At the SevenNet-l3i5+D3(BJ) (machine-learned potential) level, CuAsO₄ (space group I4₁md) shows a volume of 9.7 Å³/atom. According to r2SCAN, Nb₆O (space group C2/m) has an a-axis lattice constant of 4.896 Å, a b of 9.678 Å and a cell length c of 4.885 Å. According to PBEsol, a neutral Bi vacancy in K4Ag2SbBi (space group Amm2) (32-atom cell, from the pure elements) (remark: doubtful) has a formation energy E_f of 2.45 eV. At the PBEsol level, the Sc₆GeTe₅(100) surface (space group C2/m) (10.0 Å thick layer) shows a density of states within about 0.2 eV of the Fermi energy of 0.677 states/eV per atom. At the PET-MAD-S 1.6 (machine-learned potential) level, the (010) surface of MgCd3Te4 (space group Cm) (4.6 Å film) shows a surface energy γ of 0.25 J/m². According to HSE06, a Sb substitutional on Ni (SbNi) (6-fold site) in Mo₃Ni₂O₈ (space group P6₃mc) (on 1 of 4 sublattice sites) (remark: doubtful: the cells may differ in a second way, such as a distortion that only some of them made, so their differences needn't come from the stated change) has a calculated largest energy gap near the Fermi level of 0.860 eV, a calculated gap between the highest occupied and lowest unoccupied levels of 0.860 eV and a largest local magnetic moment (spin contribution) of 1.717 μB. When undoped Mo3Ni2O8 (polar hexagonal A2Mo3O8 (kamiokite type), P63mc) is measured, the band gap is 1.7 eV (single crystal, optical transmittance). According to r2SCAN, Zr substituting for Nb in Sr2NbO4 (space group I4/mmm) (1 in 5) has a ΔE_sub of -2.33 eV. According to OFR2, ScY₃O₆ (space group R3̄) (remark: doubtful: it includes the strain energy of another functional's geometry) has an enthalpy of formation of -3.70 eV/atom. At the HSE06 level, the (001) surface of MgZr2N3 (space group Pnma) (14.3 Å film) (remark: doubtful: it includes the strain energy of another functional's geometry) shows a surface energy γ of 2.52 J/m². According to SevenNet-0 (machine-learned potential), cobalt sesquiselenide (Co₂Se₃) (space group R3̄c) has a volume of 16.6 Å³/atom. At the r²SCAN+D3(BJ) level, the (11-20) surface of Y4RuCu2Zn (space group R-3m) (7.3 Å film) shows a work function of 3.36 eV. According to HSE06, the InCuAg₄(112̄0) surface (space group P3m1) (4.4 Å thick layer) has a calculated VBM–CBM gap of 0.00 eV. According to HISS, an atomically thin sheet of Bi₂NiF₈ has a calculated largest energy gap near the Fermi level of 6.299 eV, a calculated gap between the highest occupied and lowest unoccupied levels of 6.299 eV and a largest local magnetic moment (spin contribution) of 1.812 μB. At the HSE06 level, CuK₄CsO₂Se (space group P4/mmm) shows a calculated largest energy gap near the Fermi level of 2.569 eV and a calculated gap between the highest occupied and lowest unoccupied levels of 2.569 eV. According to PBEsol, TaVW4 (space group P4/mmm) has a C33 of 475.0 GPa, a C44 of 111.8 GPa, a Poisson's ratio (Hill) of 0.305, a longitudinal wave velocity of the polycrystalline aggregate of 5.108 km/s, a transverse elastic wave velocity in the polycrystal of 2.706 km/s and a ΘD (elastic) of 361.4 K. At the HSE06 level, Be3HgTeS3 (space group R3m) shows a volume of 18.9 Å³/atom.